Simulation summary

[Tersoff (force field)] wurtzite ZnO (P63mc), (11-20) surface, 6.6 Å film: surface energy per unit area = 0.64 J/m²
[PBEsol] (10-10)-oriented iron selenide surface (No. 194), 9.7 Å film: total magnetic moment per atom = 0.99 μ_B/atom
[PBE] BaScGeSi, (010)-oriented slab, about 8 Å thick (on the ordered crystal's own axes), with Al for the outermost Ge: WF = 3.31 eV
[PBE] (11-20)-oriented CdHgTe2 surface (No. 160), 4.7 Å film: ⟨dNN⟩ = 2.788 Å, distance between the top and bottom atomic planes of the slab = 2.864 Å, minimum distance between any two atoms = 2.788 Å
[r2SCAN] TaAsBr (No. 160), two-dimensional structure, 2 layers: average DOS within approximately ±0.2 eV of the Fermi level = 0.969 states/eV per atom
[PBEsol] vanadium disulfide, Va(S) (q = 0) center in a sheet, 36-atom cell, V-rich: formation energy = -0.09 eV
[CHGNet 0.3.0 (machine-learned potential)] rock salt tin selenide: volume per atom = 27.8 Å³ per atom; vs measured: volume = 27.27 Å³/atom (diffraction)
[PBE] (100)-oriented zinc metasilicate surface (No. 12), 11.8 Å film: surface energy per unit area = 1.58 J/m²
[PBEsol] indium bismuthide, (100)-oriented slab, about 12 Å thick, with P for the outermost Bi (remark: doubtful): average DOS within approximately ±0.2 eV of the Fermi level = 0.251 states/eV per atom
[HSE06] YScAl2O6 (No. 146): calculated widest DOS gap near the Fermi level EF = 6.393 eV, calculated E_gap (HOMO-LUMO) = 6.393 eV
[r2SCAN] NbMoAl6 (No. 123), O(i) (q = 0) center, 32-atom cell (remark: doubtful): average DOS within approximately ±0.4 eV of the Fermi level = 0.335 states/eV per atom
[PET-OMAD-S (machine-learned potential)] (010)-oriented CrB-type HfNi surface, 9.7 Å film: surface energy per unit area = 1.61 J/m²
[PBE] ZnSn2O3 (Cm): volume per atom = 17.1 Å³ per atom
[PBE] In2CO (No. 160): volume per atom = 17.1 Å³ per atom
[r2SCAN+rVV10] 3R-molybdenum disulfide (No. 160), two-dimensional structure, 1 layer: E_vac − E_VBM = 6.13 eV; vs measured: MoS2 (2H monolayer, P63/mmc): ionisation energy = 6.02 eV (monolayer, UPS)
[PBE] SnSi5C2 (Cm), (010) surface, 3.6 Å film: electron affinity χ = 4.13 eV
[r2SCAN] BaZrTe6 (No. 38), Te(i) (q = 0) center, 32-atom cell: average DOS within approximately ±0.4 eV of the Fermi level = 0.339 states/eV per atom
[PBE] La4Mn3FeSi4 (No. 121): average DOS within approximately ±0.4 eV of the Fermi level = 0.941 states/eV per atom, spin polarization near the Fermi level = -41.56 %, highest spin moment of any atom = 1.838 μ_B
[PBE] (010)-oriented Cu2GaAlO4 surface (No. 12), 7.4 Å film: calculated electronic band gap = 0.85 eV; vs measured: bulk CuAl0.5Ga0.5O2 (alloy, R-3m): band gap = 2.84 eV (optical absorption)
[PBE] cubic Ag2O (Pn-3m), (111) surface, 5.6 Å film: calculated electronic band gap = 0.69 eV; vs measured: bulk Ag2O (Pn-3m): band gap = 1.2 eV (approximate value)
[PBEsol] (11-20)-oriented InGaP2 surface (No. 156), 6.0 Å film: calculated electronic band gap = 1.04 eV; vs measured: bulk InGaP2 (alloy, F-43m): band gap = 1.9 eV (295 K)
[PBEsol] In2AsSb (No. 156), Zn(In) center (next to 3 As and 1 Sb), 25% Zn: calculated E_gap (HOMO-LUMO) = 0.000 eV
[LDA] gray tin (tin), (110) facet, 9.4 Å film, hydrogen-capped: electron affinity χ = 4.53 eV
[PBEsol] (001)-oriented NaCl-type lutetium nitride surface, 7.0 Å film: WF = 3.12 eV
[MACE-MPA-0 (machine-learned potential)] Si3GeSn2 (P3m1), neutral Ge interstitial, 24-atom cell, from the pure elements: formation energy = 2.28 eV
[r2SCAN] (001)-oriented spinel titanium disulfide surface, 12.0 Å film: E_vac − E_VBM = 5.98 eV
[PBE+D3(BJ)] bismuth telluride (No. 166): calculated electronic band gap = 0.26 eV; vs measured: band gap = 0.21 eV
[MEAM (force field)] Pt2Mo-type VNi2 (No. 71) (remark: doubtful: it relaxed to a cell whose proportions differ from the given one's by over 8%): volume per atom = 12.1 Å³ per atom; vs measured: volume = 11.57 Å³/atom (diffraction)
[B3LYP] calcium carbide (No. 139), Vac(Ca) (q = 0) center, 48-atom cell: calculated widest DOS gap near the Fermi level EF = 2.516 eV, calculated E_gap (HOMO-LUMO) = 0.642 eV
[rSCAN] VSiC2 (No. 156), P(C) center (next to 1 Si and 3 V), 25% P: average DOS within approximately ±0.4 eV of the Fermi level = 0.450 states/eV per atom, spin polarization near the Fermi level = 27.61 %, M_tot per cell = 2.267 μ_B, highest spin moment of any atom = 1.086 μ_B
[PBE] FePtSb (No. 189): density ρ = 12.08 g/cm^3, ⟨dNN⟩ = 2.690 Å, a-axis lattice constant = 7.655 Å, unit-cell edge length c = 3.028 Å, average distance between Sb and its 11 nearest neighbours = 2.843 Å
[HSE06] In2GaPAs2 (No. 156), Ga(In) (q = 0) center (next to 4 As), 24-atom cell: calculated widest DOS gap near the Fermi level EF = 0.282 eV, calculated E_gap (HOMO-LUMO) = 0.282 eV